{"compound": "NaSnN", "space_group": "P63mc", "method": "MN15", "calculated bandgap energy [eV]": 3.35}
{"compound": "wurtzite BP", "system": "-3.6% uniaxial deformation along [0001]", "method": "r²SCAN", "static dielectric constant ε0": 8.8, "expt.": "unstrained BP (F-43m): static permittivity = 11"}
{"compound": "W3P", "space_group": "Pm-3n", "method": "optB88-vdW", "formation enthalpy [eV atom⁻¹]": 0.25}
{"compound": "BrCl₂Sb", "space_group": "P1", "method": "HISS", "calculated bandgap energy [eV]": 3.20}
{"compound": "C₃MoTa₂V", "space_group": "R3m", "method": "HSE", "mean density of states in a window of roughly ±0.2 eV centred on EF [states/eV per atom]": 0.329}
{"compound": "GaPd₂Pt", "space_group": "Fmmm", "method": "PET-MAD-S 1.6 (machine-learned potential)", "Debye temperature derived from elastic moduli [K]": 264.2}
{"compound": "Co₂Ge₂Ni", "space_group": "R3m", "system": "P = 12 GPa", "method": "HSE", "lowest Γ-point phonon frequency excluding acoustic modes (imaginary reported as negative) [cm-1]": 143.0}
{"compound": "AgInS₅Zn₃", "space_group": "P1", "system": "P = 3 GPa", "method": "HSE", "calculated lowest direct band-gap energy E_dir [eV]": 2.571}
{"compound": "Cl₄SeTe₃Zr₂", "space_group": "Cm", "system": "strained +3% in shear between [100] and [010]", "method": "PET-MAD-S 1.6 (machine-learned potential)", "lowest Γ-point phonon frequency excluding acoustic modes (imaginary reported as negative) [cm-1]": 43.21}
{"compound": "Sn3NbGa2N2", "space_group": "P3m1", "method": "HSE", "volume [Å³/atom]": 19.4}
{"compound": "O₃PtSr", "space_group": "Imma", "system": "biaxially strained by +1% in the (100) plane", "method": "GGA-PBEsol", "ΔE vs. the undeformed cell [meV per atom]": 2.369, "average in-plane normal stress (+ tensile, − compressive) [GPa]": 3.041}
{"compound": "Al₃AsInN₃", "space_group": "R3m", "system": "+1.5% biaxial strain in (0001), no Poisson relaxation", "method": "SCAN", "calculated bandgap energy [eV]": 0.00}
{"compound": "C₃Ge₂Si₄Sn₃", "space_group": "Cm", "method": "HSE", "volume [Å³/atom]": 18.4}
{"compound": "Lu2PtAg", "space_group": "P4/mmm", "method": "SCAN", "mean density of states in a window of roughly ±0.2 eV centred on EF [states/eV per atom]": 0.507, "⟨vF⟩ [10⁵ m/s]": 7.202}
{"compound": "HfO₄Pb", "space_group": "P4̄2₁m", "method": "r²SCAN+SOC", "calculated lowest direct band-gap energy E_dir [eV]": 1.504}
{"compound": "CrH₅KRb", "space_group": "Pmmm", "method": "r²SCAN", "remark": "not the ground state", "maximum phonon frequency at Γ (simulation cell) [cm-1]": 1535, "largest atomic spin magnetic moment [Bohr magnetons]": 2.342, "alloy formation enthalpy from the P4/mmm parent compounds Rb₂CrH₅ and K₂CrH₅ [meV per atom]": -0.050}
{"compound": "VMoWS4", "space_group": "Cm", "method": "MACE-MPA-0 (machine-learned potential)", "remark": "not the ground state", "incompressibility [GPa]": 100}
{"compound": "Au₃PtRu₂V₂", "space_group": "Fmmm", "method": "DFT-LDA", "mean density of states in a window of roughly ±0.4 eV centred on EF [states/eV per atom]": 0.905, "spin polarization near the Fermi level [%]": 55.01, "largest atomic spin magnetic moment [Bohr magnetons]": 1.224}
{"compound": "CrB-type YGe", "space_group": "Cmcm", "system": "-3.6% uniaxial strain along [100]", "method": "AM05", "lowest Γ-point phonon frequency excluding acoustic modes (imaginary reported as negative) [cm-1]": 110.5}
{"compound": "CdSn₂Te₄Zn", "space_group": "C2/m", "method": "HSE", "formation enthalpy [eV atom⁻¹]": -0.29}
{"compound": "PtAl6Ge2", "space_group": "P-62m", "method": "PET-OMAD-S (machine-learned potential)", "incompressibility [GPa]": 92}
{"compound": "B2 CaPd", "method": "PET-OMAD-S (machine-learned potential)", "speed of sound (longitudinal, polycrystalline) [km s⁻¹]": 3.808, "shear sound speed (polycrystalline) [km s⁻¹]": 1.790, "Debye temperature derived from elastic moduli [K]": 218.0}
{"compound": "CdHg₃S₅Zn", "space_group": "R3m", "system": "P = 1.5 GPa", "method": "HSE", "volume [Å³/atom]": 24.1}
{"compound": "Cl₂MnO₂Sr₂", "space_group": "I4/mmm", "system": "uniaxial [001] strain of +1.6%, laterally clamped", "method": "HSE", "largest atomic spin magnetic moment [Bohr magnetons]": 4.298, "ΔE vs. the undeformed cell [meV per atom]": 0.931, "uniaxial normal stress (compression negative) [GPa]": 0.930}